{"compound": "CuS3ScSn", "space_group": "Cmc21, No. 36", "method": "r2SCAN+rVV10", "mean atomic volume [Å³ per atom]": 20}
{"compound": "GaLiSi2", "space_group": "Imm2, No. 44", "method": "r²SCAN", "mean atomic volume [Å³ per atom]": 18}
{"compound": "FePtTe3", "space_group": "Pc, No. 7", "method": "r²SCAN", "mean atomic volume [Å³ per atom]": 28}
{"compound": "OSe4SnSr3", "space_group": "Cmc21, No. 36", "system": "NSP calculation", "method": "r²SCAN", "mean atomic volume [Å³ per atom]": 27}
{"compound": "Co12Fe3W2Y2", "space_group": "R-3m, No. 166", "method": "r²SCAN", "mean atomic volume [Å³ per atom]": 13}
{"compound": "ScHSe", "space_group": "P-6m2", "method": "r2SCAN+rVV10", "mean atomic volume [Å³ per atom]": 14}
{"compound": "AuNi2Pd3", "space_group": "P4mm, No. 99", "method": "r²SCAN", "mean atomic volume [Å³ per atom]": 14}
{"compound": "O5Sc2Sr2", "space_group": "C2/m, No. 12", "method": "r²SCAN", "mean atomic volume [Å³ per atom]": 15}
{"compound": "O2SnV", "space_group": "P-1, No. 2", "method": "r2SCAN+U+rVV10", "mean atomic volume [Å³ per atom]": 15}
{"compound": "MgTe", "space_group": "Fm-3m", "system": "no spin", "method": "r²SCAN", "mean atomic volume [Å³ per atom]": 26, "observed": "MgTe (P63mc): volume 32.42 Å³/atom (diffraction)"}
{"compound": "NiScAlS4", "space_group": "Cmc21", "method": "r2SCAN+rVV10", "mean atomic volume [Å³ per atom]": 19}
{"compound": "ZnSnSb2", "space_group": "P3m1", "method": "r2SCAN+rVV10", "mean atomic volume [Å³ per atom]": 28}